crystal  symmetry  system  method  average volume per atom [A^3/atom]  measured
ReMoO6  Pmm2  -  PBEsol  13.5  -
Si7Ge3Sn4  R3m, No. 160  -  GFN1-xTB (tight binding)  25.4  -
tetragonal LaOF  -  -1.2% uniaxial strain along [110]  PBEsol  15.6  unstrained LaOF (P4/nmm): volume 16.32 Å³/atom (diffraction)
Li8S3O  Pm-3m, No. 221  -  MACE-MPA-0 (machine-learned potential)  13.6  -
2H delafossite CuAlO2  -  -  MACE-MPA-0 (machine-learned potential)  10.3  volume 9.99 Å³/atom (diffraction)
Y2AlSi2  Immm, No. 71  +1.5% biaxial strain in the (001) plane  r2SCAN  20.8  unstrained Y2AlSi2 (Immm): volume 20.17 Å³/atom (diffraction)
cubic double perovskite Ba2ZnWO6  -  -  PBEsol  13.4  volume 13.37 Å³/atom (diffraction)
TaCrC2  R-3m  -  PET-OMat-S (machine-learned potential)  10.1  -
PbZnS2  Cm, No. 8  +0.75% biaxial strain in the (010) plane  PBEsol  24.4  -
zinc-blende SiGe  F-43m, No. 216  -  LDA  20.8  -
SiSn  F-43m  -  PET-MAD-S 1.6 (machine-learned potential)  27.4  -
MgZnSe2  P3m1, No. 156  -  rSCAN  24.4  -
WVSi2  Pmm2, No. 25  +2.4% biaxial strain in the (010) plane  PBE  14.4  -
LiCrIrO4  P4322, No. 95  -  PBE+U  10.7  -
InGa3O6  Cm, No. 8  at 1.5 GPa  PBEsol  10.9  -
YScO3  P3m1, No. 156  -  PBEsol  12.1  -